We ran SevenNet-l3i5 (machine-learned potential) on Ru₅Ti₄Ge [P4/mmm, #123] and found that its lowest optical phonon frequency at Γ (imaginary shown as negative) is 54.31 cm^-1.
When nitrogen incorporated on the sulfur sublattice (site 5 of 8) in ordered Mg₀.₃₇₅Zn₀.₆₂₅S [P3m1, #156] (1 in 24) is calculated with DFT-r2SCAN, the unit-cell parameter a is 3.845 Å, the unit-cell parameter c is 25.27 Å, the mean dopant-site bond length (CN = 4) is 2.034 Å and the relative change in volume per atom is -2.275 %.
We ran BEEF-vdW on a neutral hafnium-site vacancy (site 3 of 3) in Hf₅ScN₅ [P1̄, #2] (33-atom cell) and found that its electronic density of states near the Fermi level (within about 0.4 eV) is 0.318 states/eV per atom.
When BaSr3Sn2O8 [Amm2] is calculated with DFT-HSE06 (remark: doubtful: the cell and its end members may not have kept one structure), the mixing energy relative to Ba₂SnO₄ and Sr₂SnO₄ in the I4/mmm structure is 8.426 meV atom⁻¹.
We ran DFT-PBEsol on Ni₃Ge₂ [Pmma, #51] and found that its electronic density of states near the Fermi level (within about 0.2 eV) is 0.512 states/eV per atom, its G_Hill is 83.65 GPa, its Young's modulus (Voigt–Reuss–Hill average) is 217.3 GPa, its Hill-averaged Poisson ratio is 0.299, its longitudinal wave velocity of the polycrystalline aggregate is 5.822 km/s and its aggregate shear-wave velocity VS is 3.118 km/s.
When a (112̄0)-oriented Zn₄HgS₂Te₃ surface [R3m, #160] (4.1 Å film) is calculated with DFT-HSE06, the ionization energy is 6.14 eV.
We ran DFT-PBEsol on a (112̄0)-oriented NiCaSi₂ surface [P6₃/mmc, #194] (3.8 Å film) and found that its electron work function is 3.98 eV.
We ran HISS on a (112̄0)-oriented AuCaBa₂ surface [R3m, #160] (6.7 Å film) and found that its calculated VBM–CBM gap is 0.00 eV.
We ran DFT-r2SCAN on scandium incorporated on the yttrium sublattice (next to 7 Pd) in CuPd₃Y₄ [Pmm2, #25] (1 in 16) and found that its unit-cell parameter a is 3.737 Å, its unit-cell parameter b is 4.510 Å, its unit-cell parameter c is 10.42 Å, its mean dopant-site bond length (CN = 7) is 2.911 Å and its relative change in volume per atom is -1.065 %.
When a thin (112̄0)-oriented layer of CuSrAs (about 8 Å thick (on the ordered crystal's own axes), with Bi for the outermost As) is calculated with DFT-PBEsol, the ⟨dNN⟩ is 2.620 Å, the thickness between the outermost atoms is 7.131 Å and the substituent–host NN distance in the slab is 2.496 Å.
We ran optB88-vdW on copper incorporated on the rhodium sublattice in RhZrMg [Pnma, #62] (1 in 8) (remark: doubtful: it includes the strain energy of another functional's geometry) and found that its substitution energy is 1.42 eV.
When a (010)-oriented LiSbS surface [P2₁/m, #11] (19.6 Å film) is calculated with DFT-HSE06, the calculated VBM–CBM gap is 0.00 eV.
We ran DFT-r2SCAN on RhIr₉Fe₂ [P4/mmm, #123] (remark: doubtful: the cell may not be fully relaxed) and found that its unit-cell parameter a is 3.782 Å and its unit-cell parameter c is 11.35 Å.
We ran DFT-PBEsol on post-perovskite MgGeO₃ and found that its calculated width of the largest electronic gap close to EF is 2.767 eV and its calculated HOMO-LUMO energy gap ΔEHL is 2.767 eV. As measured, MgGeO3 (Pbca) has an optical gap of 5.68 eV (polycrystal, 295 K, diffuse reflectance).
When an isolated sheet of ordered InSe₀.₅S₀.₅ [Pmn2₁, #31] (2 layers) is calculated with r2SCAN+D3(BJ)-ATM+SOC, the ionization energy is 6.09 eV.
We ran DFT-PBEsol on copper incorporated on the silver sublattice (5-fold site) in Ag₂S₂O₇ [P1̄, #2] (1 in 8) and found that its unit-cell parameter a is 6.660 Å, its unit-cell parameter b is 7.013 Å, its unit-cell parameter c is 7.136 Å, its mean dopant-site bond length (CN = 5) is 2.366 Å and its relative change in volume per atom is 0.639 %.